First-principles data

DFT (r2SCAN) predicts that TaW10Mo3As (P4mm) has a volume of 16.0 A^3/atom.
r2SCAN+U gives ThNiO3 (Pnma) a volume of 12.2 A^3/atom.
r2SCAN+U gives V2LuO6 (P-1) a volume of 11.7 A^3/atom.
DFT-PBEsol gives GaNi4Si7 (P-43m) a volume of 13.1 A^3/atom.
DFT (r2SCAN) gives CeSi (Cmcm) a volume of 24.5 A^3/atom. In the lab, CeSi (Pnma) shows a volume of 24.42 Å³/atom (diffraction).
DFT (r2SCAN) predicts that Be3Ir5Si2 (I4/m) has a volume of 11.6 A^3/atom.
DFT (r2SCAN) predicts that SnTe3 (P4/nmm) has a volume of 32.5 A^3/atom.
r2SCAN+rVV10 predicts that Hg4CdTeSe4 (I-4m2) has a volume of 30.0 A^3/atom.
r2SCAN+rVV10 gives Cs2Ni3Ge5 (R-3m) a volume of 22.6 A^3/atom.
DFT (r2SCAN) predicts that Pd2Pt2Cu5Au11 (P4/mmm) has a volume of 15.6 A^3/atom.
DFT (r2SCAN) gives TlIr8W (I4/mmm) a volume of 16.0 A^3/atom.
DFT (r2SCAN) gives Lu16Ti15TeO56 (R-3m) a volume of 11.5 A^3/atom.
DFT (r2SCAN) predicts that TaBi3Na4O12 (R-3) has a volume of 14.0 A^3/atom.
DFT (r2SCAN) predicts that Rh2NiV5 (P-4m2) has a volume of 13.1 A^3/atom.
DFT (r2SCAN) gives Au3AsS3 (R3c) a volume of 22.2 A^3/atom.
vdW-DF-cx gives NdLi2CsAs2 (P-3m1) a volume of 25.8 A^3/atom.